| formula | space group | system | method | remark | result | measured |
|---|---|---|---|---|---|---|
| GaBiO4 | Cmmm | - | r2SCAN meta-GGA | - | ΔEf -1.38 eV per atom | - |
| ScInS3 | P21/m | - | r2SCAN meta-GGA | - | lowest zone-center optical phonon frequency (negative if imaginary) 13.75 cm-1; ⟨ε∞⟩ 6.265; long-wavelength index of refraction (isotropic average) 2.503 | - |
| MgSiO3 | R32 | - | DFT-LDA | - | θD from elastic constants 956.6 K | MgSiO3 (Pbca): Debye temperature = 732 K (single crystal, from elastic constants, mean sound speed from measured single-crystal elastic constants) |
| Lu3GeS2 | P-3m1 | - | SG4 | - | near-Fermi-level density of states (DOS, window half-width ≈ 0.2 eV) 0.339 states/eV per atom | - |
| CdPbF6 | R-3 | - | DFT-LDA | - | ΔEf -2.13 eV per atom | - |
| Al7P2Bi3Sb2 | R3m | - | r2SCAN meta-GGA | - | atomic volume 27.8 Å³/atom | - |
| ordered ZnSe0.5Te0.5 | Pmn21 | - | Stillinger-Weber (force field) | - | lowest zone-center optical phonon frequency (negative if imaginary) 69.09 cm-1 | - |
| Sr2GeO4 | I4/mmm | ε_biax = +1% in the (001) plane | PET-MAD-S 1.6 (machine-learned potential) | - | atomic volume 13.2 Å³/atom | - |
| GaSb | P42/mnm | - | MACE-MPA-0+D3(BJ) (machine-learned potential) | without LO-TO splitting | highest Γ-point phonon frequency 221 cm-1 | GaSb (zinc blende, F-43m): highest zone-centre phonon = 225.6 cm⁻¹ (Raman scattering) |
| Y2GeMoO8 | I-4 | - | r2SCAN meta-GGA | - | highest zone-center phonon frequency of the computed cell 881.6 cm-1 | - |
| AgBC4N4 | P-43m | +0.75% axial strain in the [111] direction | DFT (PBEsol) | - | elastic strain energy 0.065 meV per atom; axial stress under uniaxial loading (tensile positive) 0.151 GPa | - |
| Rb2KI3 | P-3m1 | - | DD-RSH-CAM | - | theoretical minimum direct band gap 6.408 eV | - |